DFT (PBE) run on tetragonal TiZr2HfO8 (space group I-4), neutral O vacancy (4-fold site), vs. pure elements, 24 atoms/cell (remark: doubtful: it includes the strain energy of another functional's geometry) finished: defect formation enthalpy ΔH_f = 5.3 eV
DFT (PBE) run on monoclinic ordered Ta0.5Nb0.5Ga3 (space group C2/m) (remark: without LO-TO splitting) finished: highest Γ-point phonon frequency = 231 cm^-1
PBE+D4 run on rhombohedral LaI3 (space group R-3), nanosheet, 2L finished: IP = 6.8 eV
SevenNet-0 (machine-learned potential) run on orthorhombic MoNbTaP3 (space group Amm2) finished: atomic volume = 15 Å³/atom
DFT (PBEsol) run on cubic ordered In0.75Ga0.25P (space group P-43m) finished: G_Hill = 36.26 GPa, VRH-averaged elastic modulus E = 92.88 GPa, InP–GaP mixing energy (F-43m endmembers as reference) = 16.00 meV atom⁻¹, Poisson's ratio from the Hill-averaged bulk and shear moduli = 0.281, estimated Vickers hardness (empirical correlation) = 5.475 GPa, polycrystalline longitudinal elastic wave velocity v_l = 5.054 km s⁻¹
DFT (PBE) run on theta-TaN (space group P-6m2), (11-20) surface, 7.4 Å film finished: surface energy = 3.1 J m-2
BLYP run on alpha-Si3N4 (space group P31c), neutral N vacancy (site 4 of 4), cell size N_atoms = 28 finished: total spin moment per cell = 1 μ_B, largest atomic spin magnetic moment = 0.110 μ_B
SevenNet-l3i5+D3(BJ) (machine-learned potential) run on NbCoSn (space group I-4m2), Fe substituting for Co, under -1.5% of biaxial strain in the (001) plane, 1 in 8 finished: substitution energy = 0.5 eV
optB86b-vdW run on monoclinic PtCoGeSi (space group P21), (100) surface, 4.8 Å thin film finished: WF = 5.0 eV
AM05 run on cubic Zn4SO3 (space group P-43m), N replacing O, sublattice concentration 1/12 (remark: doubtful: the moment doesn't fit the electron count, so bands are partly filled on this k-mesh) finished: total spin moment per cell = 0.647 μ_B, largest atomic spin magnetic moment = 0.194 μ_B
PBEsol+D3(BJ) run on fluorite-type BaCl2, (110) surface, 12.9 Å thin film finished: theoretical band gap = 5.3 eV
DFT-LDA run on α-MoSi2, (001) surface, 7.8 Å thin film finished: surface energy = 2.6 J m-2
DFT (PBE) run on tetragonal MnO2 (space group P42nm) finished: largest atomic spin magnetic moment = 2.511 μ_B; vs experiment: MnO2 (P42/mnm): ordered moment 2.34 μB (for Mn)
TPSS run on trigonal MoWNb (space group P3m1), neutral W vacancy, vs. pure elements, 27 atoms/cell (remark: doubtful: it includes the strain energy of another functional's geometry) finished: defect formation enthalpy ΔH_f = 4.3 eV
DFT (PBE) run on cubic CoMoSi (space group F-43m), (110) surface, 7.8 Å thin film finished: conduction band minimum below the vacuum level = 4.7 eV
PBE+D3(BJ) run on rhombohedral AlGa2InSb4 (space group R3m) finished: theoretical band gap = 0.0 eV
revPBE+D3(BJ) run on rhombohedral ordered AlAs0.5Sb0.5 (space group R3m), neutral Sb-on-Al antisite (next to 1 As and 3 Sb), vs. pure elements, 28 atoms/cell (remark: doubtful: it includes the strain energy of another functional's geometry) finished: defect formation enthalpy ΔH_f = 1.7 eV
Stillinger-Weber (force field) run on Cd3SeTe2 (space group Imm2), (010) surface, 13.8 Å film finished: surface energy = 0.6 J m-2
r2SCAN+rVV10 run on L21 AlRu2Nb, (110) surface, 4.3 Å thin film finished: theoretical band gap = 0.0 eV
DFT (PBEsol) run on tetragonal Si2CGe (space group P-4m2), neutral C vacancy, cell size N_atoms = 32 finished: average outward relaxation of the first-neighbor shell around the defect = -0.198 Å, maximum host-atom displacement Δr_max = 0.326 Å
DFT (PBE) run on rock-salt PbSe (space group Fm-3m), (001) surface, 9.3 Å film finished: conduction band minimum below the vacuum level = 3.7 eV; vs experiment: PbSe (Fm-3m): electron affinity 4.2 eV
HSE06 hybrid DFT run on monoclinic Al3GaPBi2Sb (space group Cm) finished: theoretical band gap = 1.0 eV
DFT (PBEsol) run on spinel NbZnLiO4, neutral interstitial O, vs. pure elements, 28 atoms/cell finished: defect formation enthalpy ΔH_f = 1.3 eV
DFT (PBE) run on In2NP (space group R3m), neutral N vacancy, 28-atom cell finished: average outward relaxation of the first-neighbor shell around the defect = 0.067 Å, maximum host-atom displacement Δr_max = 0.611 Å
DFT (PBEsol) run on trigonal NbTaN (space group P3m1) finished: a = 3.095 Å, c = 4.809 Å
DFT (PBEsol) run on trigonal Tl9ScLa2 (space group P-3m1) finished: a = 6.725 Å, c = 8.100 Å, density ρ = 11.31 g cm⁻³, mean NN distance = 3.260 Å, mean La–neighbor distance (12 nearest neighbors) = 3.371 Å
MEAM (force field) run on Cu (space group Fm-3m), neutral Cu vacancy, 27-atom cell, from the pure elements finished: defect formation enthalpy ΔH_f = 1.1 eV; vs experiment: Cu (Fm-3m): vacancy formation energy 1.28 eV (best value from quenching and positron annihilation)
DFT (PBE) run on Ni3Fe2, (001)-cut slab, ~13 Å slab cut parallel to {110} of the cubic parent structure, with Pd occupying the outermost Ni sites finished: WF = 4.5 eV
DFT (PBE) run on α-quartz BeF2 (space group P3121), Li substituting for Be, 11.1% Li finished: c = 5.324 Å, doped-site bond distance d_avg, averaged over the 4 nearest neighbours = 1.855 Å, ΔV/V (per-atom volumes) = 8.461 %
r2SCAN meta-GGA run on cubic HfNF (space group F-43m) finished: atomic volume = 11 Å³/atom
PET-MAD-S 1.6 (machine-learned potential) run on rhombohedral ordered HgS0.5Te0.5 (space group R3m), (11-20) surface, 6.6 Å thin film finished: surface energy = 0.2 J m-2
DFT (PBE) run on LaScTa2O8 (space group Cm), neutral O vacancy (site 4 of 8), 24-atom cell finished: theoretical largest gap near E_F = 2.421 eV, theoretical highest occupied to lowest unoccupied eigenvalue gap = 0.962 eV